- double perovskite NbScBa2O6: MACE-MPA-0 (machine-learned potential) (remark: without LO-TO splitting) top zone-centre optical mode 760 1/cm
- trigonal Pt2LaSrP2 (P-3m1): hybrid DFT (HSE06) (remark: without LO-TO splitting) top zone-centre optical mode 283 1/cm
- rhombohedral Zn3CdSe4 (R3m), +2.4% (11-20) biaxial strain: DFT (PBEsol) (remark: without LO-TO splitting) top zone-centre optical mode 223 1/cm
- orthorhombic tin(II) selenide (Fmm2), at a pressure of 3 GPa: rVV10 (remark: without LO-TO splitting) top zone-centre optical mode 159 1/cm
- rhombohedral Au3Cs3P2 (R-3m), [11-20] axis strained uniaxially by +1.5%: hybrid DFT (HSE06) (remark: without LO-TO splitting) top zone-centre optical mode 300 1/cm
- hexagonal CuSrGe (P6_3/mmc), +1.6% (11-20) biaxial strain: PET-MAD-S 1.6 (machine-learned potential) (remark: without LO-TO splitting) top zone-centre optical mode 207 1/cm
- hexagonal Zr2Se (P6_3/mmc): GFN1-xTB (tight binding) (remark: doubtful: it relaxed to a cell whose proportions differ from the given one's by over 8%; without LO-TO splitting) top zone-centre optical mode 156 1/cm
- Au4Ag2ZnCd (I4/mmm), +1% uniaxial strain along [110]: DFT (PBEsol) (remark: without LO-TO splitting) top zone-centre optical mode 166 1/cm
- cubic perovskite strontium ferrate(IV), [001] axis strained uniaxially by +4.5%: DFT (r2SCAN) (remark: without LO-TO splitting) top zone-centre optical mode 546 1/cm; vs lab value: unstrained SrFeO3 (cubic perovskite, Pm-3m): highest zone-centre phonon 559 cm⁻¹ (300 K, far-infrared ellipsometry)
- tetragonal PdNb2 (I4/mcm), -0.8% (001) biaxial strain: hybrid DFT (HSE06) (remark: without LO-TO splitting) top zone-centre optical mode 310 1/cm
- In4SiGe3O14 (R-3m): DFT (PBEsol) (remark: without LO-TO splitting) top zone-centre optical mode 823 1/cm
- Sr2CuO4 (I4/mmm), at 4 GPa: PET-MAD-S 1.6 (machine-learned potential) (remark: without LO-TO splitting) top zone-centre optical mode 602 1/cm
- LiTiRhPb (F-43m): PET-OMAD-S (machine-learned potential) (remark: without LO-TO splitting) top zone-centre optical mode 377 1/cm
- cubic Ga2Pd (Fm-3m): MACE-MPA-0 (machine-learned potential) (remark: without LO-TO splitting) top zone-centre optical mode 156 1/cm
- rhombohedral Ga3RuMg2 (R-3m), -3% (0001) biaxial strain: hybrid DFT (HSE06) (remark: without LO-TO splitting) top zone-centre optical mode 343 1/cm
- tetragonal InNb5 (P4/mmm), +3.6% (001) biaxial strain: DFT (r2SCAN) (remark: without LO-TO splitting) top zone-centre optical mode 223 1/cm
- cubic TiZrBa2O6 (Fm-3m), [111] axis strained uniaxially by +1.5%: DFT (r2SCAN) (remark: without LO-TO splitting) top zone-centre optical mode 770 1/cm
- orthorhombic TaHfVC3 (Imm2): DFT (PBEsol) (remark: without LO-TO splitting) top zone-centre optical mode 706 1/cm
- rhombohedral WV4 (R-3m): DFT (PBEsol) (remark: without LO-TO splitting) top zone-centre optical mode 267 1/cm
- SrCu2Al9 (P6/mmm): DFT (PBEsol) (remark: without LO-TO splitting) top zone-centre optical mode 434 1/cm
- tetragonal CdSiN2 (I-42d), -2.4% (001) biaxial strain: DFT (LDA) (remark: without LO-TO splitting) top zone-centre optical mode 926 1/cm
- orthorhombic Zn4HgSe4Te (Imm2): DFT (r2SCAN) (remark: without LO-TO splitting) top zone-centre optical mode 226 1/cm
- tetragonal Mg5SSe4 (I4/mmm), -1.5% (001) biaxial strain: DFT (PBEsol) (remark: without LO-TO splitting) top zone-centre optical mode 307 1/cm
- rhombohedral AlCdAsSe (R3m): DFT (PBEsol) (remark: without LO-TO splitting) top zone-centre optical mode 339 1/cm
- rhombohedral HgZn6S6Se (R3m): Stillinger-Weber (force field) (remark: without LO-TO splitting) top zone-centre optical mode 464 1/cm
- orthorhombic IrNb5 (Cmmm): DFT (r2SCAN) (remark: without LO-TO splitting) top zone-centre optical mode 253 1/cm
- trigonal Pb2AuNi (P-3m1), -2.4% (10-10) biaxial strain: hybrid DFT (HSE06) (remark: without LO-TO splitting) top zone-centre optical mode 225 1/cm
- tetragonal TaAlGe (P4/nmm): PET-OMAD-S (machine-learned potential) (remark: without LO-TO splitting) top zone-centre optical mode 364 1/cm
- orthorhombic Au3Mo (Pmmn): EAM (force field) (remark: without LO-TO splitting) top zone-centre optical mode 140 1/cm
- rhombohedral Ca3BaGe8 (R32), in the BaCa3Si8 lattice: PET-MAD-S 1.6 (machine-learned potential) (remark: without LO-TO splitting) top zone-centre optical mode 293 1/cm
- tetragonal ZnNiCaSi2 (I-4m2): DFT (PBEsol) (remark: without LO-TO splitting) top zone-centre optical mode 415 1/cm
- Cu3Au-type Ni3Pt, +0.5% (001) biaxial strain: PET-OMat-S (machine-learned potential) (remark: without LO-TO splitting) top zone-centre optical mode 254 1/cm